Calculated properties

- rhombohedral AgSbTe2: HSEsol energy of formation -0.1 eV/atom; vs measured: AgSbTe2 (Fm-3m): formation enthalpy = -44.5 kJ/mol, or -0.115 eV/atom (298 K, EMF)
- Zn2TeS in I-42d: HSEsol net moment 0.0 μB/atom
- Cr3LaO6 in R-3: r2SCAN+U theoretical band gap 2.7 eV
- CrMnSe2Br in Pnma: r2SCAN+rVV10 net moment 0.0 μB/atom
- V3CrKO5 in Pm: r2SCAN+U energy of formation -2.1 eV/atom
- Heusler AlVFe2: HSE06 hybrid DFT theoretical least direct gap 1.37 eV
- PbS in Cmcm: r2SCAN+rVV10 exfoliation energy 28.9 meV/Å²
- BiLaBa2O6 in I4/m: HSE06 hybrid DFT energy of formation -2.4 eV/atom
- stannite SnMgCu2S4: HSE06 hybrid DFT energy of formation -0.7 eV/atom
- NaInSnS4 in P2/m: GGA-PBE density 3.71 g/cm³, energy above competing phases -16 meV/atom, cohesive energy 3.37 eV/atom; vs measured: NaInSnS4 (hexagonal): density = 3.102 g/cm³ (X-ray density)
- LiSbB2O6 in R-3: GGA-PBEsol energy of formation -2.1 eV/atom
- monoclinic MnBiO3 in C2/c: r2SCAN+U+rVV10 largest atomic moment 3.41 μB, magnetisation 0.76 T; vs measured: saturation moment per atom = 0.72 μB (monoclinic distorted perovskite, ceramic, 5 K, magnetometry); MnBiO3 (monoclinic perovskite, C2): ordered moment = 3.2 μB (for Mn, 20 K, neutron powder diffraction)
- NbPaN2 in Pnma: r2SCAN meta-GGA density 11.27 g/cm³, energy above competing phases -11 meV/atom, cohesive energy 7.22 eV/atom, states at Fermi level 0.38 per eV per atom
- ZnFe3Mn2Ge2 in R3m: GGA-PBE energy of formation 0.0 eV/atom
- FeTi5Sb2 in I4/mcm: r2SCAN meta-GGA (remark: the magnetic order is undecided) largest atomic moment 2.29 μB, magnetisation 0.21 T, size of the spin polarisation at Fermi level 17 %, lead of parallel spins over the best other order 2 meV per magnetic atom
- AuY2GdO4 in P4/mmm: GGA-PBE energy of formation -2.9 eV/atom
- TlHgF3 in Pm-3m: HSE06 hybrid DFT energy of formation -1.6 eV/atom
- NaOH in P4/nmm: r2SCAN+rVV10 volume 10 Å³/atom; vs measured: NaOH (P21/m): volume = 10.98 Å³/atom (diffraction)
- W3N5H3 in R3m: r2SCAN meta-GGA density 10.36 g/cm³, cohesive energy 5.45 eV/atom, states at Fermi level 0.07 per eV per atom
- K2AgC2N2 in I4/mmm: r2SCAN meta-GGA theoretical band gap 0.3 eV
- ZrSr2Cl8 in P-1: r2SCAN+rVV10 volume 28 Å³/atom
- Mo3CuSe3 in P63/m: r2SCAN meta-GGA net moment 0.0 μB/atom
- Fe2Ba2O5 in Imma: r2SCAN+U net moment 0.0 μB/atom
- CoK2S3 in C2/m: r2SCAN meta-GGA largest atomic moment 2.37 μB, magnetisation 0.00 T, lead of parallel spins over the best other order -60 meV per magnetic atom
- Al2AgLiS4 in Pc: r2SCAN meta-GGA density 3.00 g/cm³, energy above competing phases 0 meV/atom, cohesive energy 4.12 eV/atom
- CrB4 in Pnnm: GGA-PBE volume 7 Å³/atom; vs measured: CrB4 (Immm): volume = 7.45 Å³/atom (diffraction)
- Mn2Mg2RbAs3 in P4mm: r2SCAN meta-GGA volume 25 Å³/atom
- Sn4AuRb3 in Pmmn: r2SCAN meta-GGA density 4.85 g/cm³, energy above competing phases -46 meV/atom, cohesive energy 2.73 eV/atom
- Zn14Ag3Ca2 in R3m: r2SCAN meta-GGA volume 16 Å³/atom
- PbMnO3 in Fd-3m: r2SCAN+U volume 12 Å³/atom
- CoRh in Pm-3m: r2SCAN meta-GGA energy of formation 0.0 eV/atom
- Ca4N5 in Pbam: GGA-PBE volume 15 Å³/atom